Compound  Symmetry  System  measured  Theory  Remark  Result
Ag2Si2Sr  I4/mmm  -  -  DFT (r2SCAN)  -  DOS near EF (about ±0.2 eV) 0.279 states/eV per atom
CdMnO2  R-3m  (0001) plane strained biaxially by +2.25%  -  MACE-MPA-0 (machine-learned potential)  not the ground state  strain energy per atom 9.795 meV per atom; mean in-plane stress (negative in compression) 5.288 GPa
Hg5La  P6/mmm  -  -  PET-OMat-S (machine-learned potential)  doubtful: it relaxed to a cell whose proportions differ from the given one's by over 8%; without LO-TO splitting  top zone-centre optical mode 154 1/cm
Mo2S7SeTa2  P3m1  -  -  PET-OMat-S (machine-learned potential)  doubtful: it includes the strain energy of another functional's geometry  formation energy -0.90 eV atom⁻¹
MgO2Zn  P3m1  (0001) plane strained biaxially by +1%  Mg0.5Zn0.5O (alloy): band gap 4.5 eV (film, metastable solid solution)  GW (G0W0@PBE)  -  calculated bandgap 3.69 eV
AgH8InK4  Cmmm  -  -  DFT (PBE)  -  volume 20.7 A^3/atom
3C-carborundum  -  under uniaxial strain of +2% in the [001] direction  unstrained SiC (F-43m): volume 10.35 Å³/atom (diffraction)  DFT (r2SCAN)  -  volume 10.4 A^3/atom
GeO8SiZr2  P3  under uniaxial strain of -0.75% in the [11-20] direction  -  rigid-ion Morse (force field)  -  strain energy per atom 0.198 meV per atom; tension-positive uniaxial stress -0.333 GPa
BrH3Li4O3  P2_1/m  -  -  PW91  -  formation energy -1.71 eV atom⁻¹
C2HfTi  P4/mmm  -  -  WC  -  DOS near EF (about ±0.2 eV) 0.147 states/eV per atom
CoNi2Si6  P-3m1  -  -  DFT (PBEsol)  -  DOS near EF (about ±0.2 eV) 0.192 states/eV per atom
Se5Te  P1  under uniaxial strain of -3% in the [001] direction  -  DFT (PBEsol)  -  lowest q = 0 optical phonon frequency ν_opt (minus sign if imaginary) 56.41 1/cm
Ag2InSb  I4/mmm  at 4 GPa  -  DFT (PBEsol)  -  DOS near EF (about ±0.2 eV) 0.317 states/eV per atom; mean magnitude of the group velocity on the Fermi surface 11.24 10⁵ m/s
CsSe6Te2  R-3m  -  -  MACE-MPA-0 (machine-learned potential)  -  formation energy -0.14 eV atom⁻¹
AlAuB7Ru3  Pm  +2% equibiaxial strain in (001), other strain components zero  -  PET-MAD-S 1.6 (machine-learned potential)  -  strain energy per atom 12.24 meV per atom; mean in-plane stress (negative in compression) 9.024 GPa
Co7NiSi8  R3  (0001) plane strained biaxially by +0.75%  -  PET-OMat-S (machine-learned potential)  -  volume 11.0 A^3/atom